formula  space group  case  experiment  method  theoretical band gap Eg [eV]
AsPO2F2  P1  -  -  rVV10  3.31
CsPbSb  P63mc  -  -  r2SCANh  0.81
lithium aluminum selenide  P-3m1  lattice parameters set to LiAlS2 values  unstrained LiAlSe2 (Pna21): band gap 3.6 eV (powder, optical band gap)  r2SCAN  2.24
niobium arsenide  I41md  (100) biaxial strain, ε = +2.4%  unstrained NbAs (I41md): band gap 0 eV (a metal, no gap)  PBEsol  0.00
BaCaB2O5  C2  -  -  HSE06  6.15
zincblende boron phosphide  F-43m  under +1.5% shear between [110] and [001]  unstrained BP (F-43m): band gap 2.1 eV  r2SCANh  1.88
InAl2BN4  P-42m  (001) biaxial strain, ε = +3%  -  optB88-vdW  1.70
Sr2ScIn3O8  Cm  -  -  HSE06  3.73
MgTiPtCu  F-43m  lattice parameters set to MgTiPtPd values  -  SOGGA11  0.00
TiMoS2Se2  P-6m2  -  -  rVV10  0.00
PdAg2Sn4  R-3m  lattice parameters set to PdCu2Sn4 values  -  PBEsol  0.00
Rh2ZnIn  P4/mmm  (110) biaxial strain, ε = +1%  -  HSE06  0.00
TaIr2Cu  I4/mmm  +1.6% biaxial strain in the (001) plane  -  HSE06  0.00
NaCu2AsTe4  I-42m  -  -  HSE03  0.81
MgZnPbSnTe4  P2/m  -  -  HSE06  0.00
CsAgSnCl6  P312  under +2.25% shear between [11-20] and [1-100]  -  r2SCAN0  4.36